DFT results

At the r²SCAN level, Sc4ZnZr in P4/mmm shows a mean Bader charge (Sc) of 0.93 e, a mean Bader charge (Zr) of -1.58 e and a mean Bader charge (Zn) of -2.13 e.

According to r²SCAN+rVV10, HgMg2Se4Zn in I-42m has a distance to the next valence band of 0.00 eV.

At the r²SCAN+rVV10 level, F4H4NSc in Pnma shows a nearest neighbours (N–H) of 1.02 Å, a nearest neighbours (H–F) of 1.76 Å and a nearest neighbours (Sc–F) of 1.99 Å.

According to r²SCAN, Rb4P2S6·6H2O in P21/c has an electrons per atom (filled shells, Rb 4p) of 6.0, a band centre from the valence band top (filled shells, Rb 4p) of -9.90 eV, an electrons per atom (filled shells, H 1s) of 0.4, a band centre from the valence band top (filled shells, H 1s) of -7.76 eV, an electrons per atom (filled shells, P 3p) of 2.3 and a band centre from the valence band top (filled shells, P 3p) of -4.69 eV.

At the r²SCAN level, BaCClNS in P21/m shows an electron mass (at 10° from a) of 0.99 m_e, an electron mass (along b) of 1.4 m_e and an electron mass (at 10° from the normal to the ab plane) of 2.9 m_e.

At the r²SCAN level, RhSc3Te2Zr3 in P-62m shows a reflectance (450 nm) of 48 %, a reflectance (550 nm) of 54 %, a reflectance (633 nm) of 56 % and a reflectance (650 nm) of 57 %.

At the r²SCAN+rVV10 level, KInNbCl6 in P-31c shows a nearest neighbours (Nb–Cl) of 2.43 Å, a nearest neighbours (In–Cl) of 3.05 Å and a nearest neighbours (K–Cl) of 3.09 Å.

At the r²SCAN+U shifted to the HSE06 gap level, MgNiO7P2 in P-1 shows a refractive index at 589 nm (at 36° from c) of 1.65, a refractive index at 589 nm (at 52° from a) of 1.68 and a refractive index at 589 nm (at 26° from b) of 1.69.

At the HSE level, La2LuO7Sb in Imma shows a calculated least direct gap of 4.50 eV, a calculated band gap with spin-orbit coupling of 4.32 eV and a calculated least direct gap with spin-orbit coupling of 4.48 eV.

At the r²SCAN level, FePd6Zr in P4/mmm shows a magnetisation of 0.43 T and a spin polarisation at Fermi level of -11 %.

According to r²SCAN+U, CaCrO4Rb in P21/m has a mean electron mass of 5.00 electron masses.

At the GW (G0W0@r²SCAN) level, F3In2 in C2/m shows a calculated band gap of 2.7 eV.

At the r²SCAN level, La2CuRuO6 in C2/m shows a volume of 12 Å³ per atom.

According to r²SCAN, AlYZn2 in Cmcm has an elastic constant (C11) of 166 GPa, an elastic constant (C12) of 36.9 GPa, an elastic constant (C13) of 61.9 GPa, an elastic constant (C22) of 180 GPa, an elastic constant (C23) of 30.0 GPa and an elastic constant (C33) of 146 GPa.

According to r²SCAN, BiGaO5Sr in C2/c has an electrons per atom (filled shells, Ga 4p) of 0.8, a band centre from the valence band top (filled shells, Ga 4p) of -2.62 eV, an electrons per atom (filled shells, O 2p) of 5.0 and a band centre from the valence band top (filled shells, O 2p) of -1.55 eV.

According to r²SCAN, GdO6OsRa2 in Fm-3m has a calculated band gap of 0.8 eV.

At the r²SCAN level, Bi4PtRh3 in P2/m shows a reflectance (450 nm) of 48 %, a reflectance (550 nm) of 54 %, a reflectance (633 nm) of 63 % and a reflectance (650 nm) of 64 %.

At the r²SCAN level, GdRh2Si2 in I4/mmm shows a mean Bader basin volume (Gd) of 16.5 Å³, a mean Bader basin volume (Rh) of 18.7 Å³ and a mean Bader basin volume (Si) of 14.1 Å³.

At the r²SCAN level, Ag7NbS6 in Pc shows a volume of 21 Å³ per atom. As measured, Ag7NbS6 (Pc) has a volume of 20.50 Å³/atom (diffraction).

According to r²SCAN+U, Ca3CmTi4O12 in Pm has an energy of formation of -3.5 eV per atom.

At the r²SCAN+rVV10 level, Fr2NbBr4Cl2 in I4/mmm shows a sizes of spin moments (with spin-orbit coupling, Nb) of 0.62 μB.

According to r²SCAN+rVV10, BiSc3Te2 in I4/mmm has a field gradient Vzz (Bi) of -0.25 ×10²¹ V/m², a field gradient's asymmetry (Bi) of 0.00, a quadrupole coupling size (Bi) of 2.53 MHz, a highest NQR line (Bi) of 0.421 MHz, a field gradient Vzz (Te) of -0.48 ×10²¹ V/m² and a field gradient's asymmetry (Te) of 0.00.

At the r²SCAN level, Ac2HgIr in R-3m shows a mean interband ε2 from 800 to 2500 nm of 40.

At the r²SCAN level, Bi3Mn2 in R-3c shows a bulk modulus of 49 GPa.